[PBEsol] ZnHgB4C2Si2 (Pm): average volume per atom = 12.9 Å3/atom
[PBEsol] wurtzite GaN (P63mc): average volume per atom = 11.4 Å3/atom; vs expt.: volume 11.52 Å³/atom (diffraction)
[LDA] Mo2WSn6 (C222): average volume per atom = 18.7 Å3/atom
[PET-OMat-S (machine-learned potential)] Ta2Nb2C3 (Cm): average volume per atom = 12.6 Å3/atom
[PBEsol] Ta3NbV2N6 (P321): average volume per atom = 10.5 Å3/atom
[PET-MAD-S 1.6 (machine-learned potential)] TaNbN2 (Imm2): average volume per atom = 10.8 Å3/atom
[PBE] ZnCd2Se2Te (P3m1): average volume per atom = 29.5 Å3/atom
[PBE] Ga6As2PSb3 (P31m): average volume per atom = 26.3 Å3/atom